Computed values

[r2SCAN] lanthanum scandate in I4/mcm: average volume per atom = 13.2 Å³/atom [experiment: LaScO3 (Pnma): volume 13.31 Å³/atom (diffraction)]
[HSE06@PBE] ordered SnGe0.5Si1.5N4 in C2: calculated E_g (direct) = 3.161 eV